First-principles data

Compound, Symmetry, System, Method, Result, experiment
SnCaSSe, Pmm2, at the lattice parameters of SrSnSSe, PBEsol, average nearest-neighbour interatomic distance 2.868 Å; mean Ca-site bond distance (CN = 6) 3.014 Å, -
SnAgNa2, F-43m, -, PBEsol, bulk modulus B 37 GPa, -
CuRhCa2N, P4/mmm, -, r2SCAN, atomic volume 18.5 Å³/atom, -
BiAuBa2, Fm-3m, -, PBEsol, lowest Γ-point phonon frequency excluding acoustic modes (imaginary reported as negative) 32.52 cm^-1, -
HfScYMgO6, R3, -, MACE-MPA-0+D3(BJ) (machine-learned potential), atomic volume 12.2 Å³/atom, -
AuTa2, I4/mcm, at the lattice parameters of Zr2Au, HSE06, electronic density of states near the Fermi level (within about 0.2 eV) 0.711 states/eV per atom, -
AlNi2Mg, P4/mmm, -, LAK, electronic density of states near the Fermi level (within about 0.2 eV) 0.558 states/eV per atom; average electron speed at the Fermi level 4.850 10⁵ m/s, -
VRe, Pm-3m, -, r2SCAN, ΔHf -0.45 eV atom⁻¹, -
GaMo2Ti, P4/mmm, -, r²SCAN-L, ΔHf -0.18 eV atom⁻¹, -
MgZn5S3Se3, P3m1, -, PBEsol, elastic modulus C13 40.97 GPa; elastic modulus C33 121.0 GPa; elastic modulus C44 23.50 GPa; Poisson's ratio νH in the Hill approximation 0.318; vL (polycrystal) 4.855 km s⁻¹; transverse elastic wave velocity in the polycrystal 2.508 km s⁻¹, -
MgBaSbH, P3m1, -, PET-OMat-S (machine-learned potential), ΔHf -0.73 eV atom⁻¹, -
rock-salt yttrium(III) phosphide, -, -, PBEsol, atomic volume 22.0 Å³/atom, volume 22.69 Å³/atom (diffraction)
Pd5YSi, P4/mmm, -, PET-OMAD-S (machine-learned potential), atomic volume 16.0 Å³/atom, -
Pb4MgSe5, C2/m, -, PBEsol, transverse elastic wave velocity in the polycrystal 1.917 km s⁻¹; θD from elastic constants 212.3 K, -
CdZn4S4Se, Imm2, -, optPBE-vdW, ΔHf -0.84 eV atom⁻¹, -
Pt5Sn, C2/m, -, HSE06, calculated energy band gap 0.00 eV, -
Pb5S3Se2, Immm, -, PBEsol, length of lattice vector a 4.226 Å; unit-cell edge length b 5.991 Å; unit cell dimension c 21.16 Å; mass per unit volume 7.999 g/cm3; average nearest-neighbour interatomic distance 2.962 Å, -
Ag2YSi2, I4/mmm, -, PBEsol, lowest Γ-point phonon frequency excluding acoustic modes (imaginary reported as negative) 95.16 cm^-1; basal-plane resistivity due to electron-phonon scattering at 300 K 10.63 μΩ cm; phonon-limited electrical resistivity ρc at 300 K 11.95 μΩ cm; EPC constant λ 0.183; conduction-electron mean free path at 300 K 19.98 nm, -
Ga4BSb5, Imm2, -, r²SCAN+rVV10, ΔHf -0.04 eV atom⁻¹, -
Al3Ir3Ti2HfMg3, Imm2, -, mBEEF, ΔHf -0.71 eV atom⁻¹, -
Ni5Ta, P-62m, -, OFR2, electronic density of states near the Fermi level (within about 0.2 eV) 0.784 states/eV per atom, -
LiAlO2, R-3m, -, rSCAN, calculated energy band gap 4.56 eV, -
CuTi, Pmmm, at the lattice parameters of TiIr, HSE06, electronic density of states near the Fermi level (within about 0.4 eV) 0.541 states/eV per atom; spin polarisation near the Fermi level 0.43 %; highest spin magnetic moment among all atomic sites 0.940 Bohr magnetons, -
PbAt2, P6_3mc, -, r²SCAN+rVV10, electron effective mass m* 0.22 m₀, -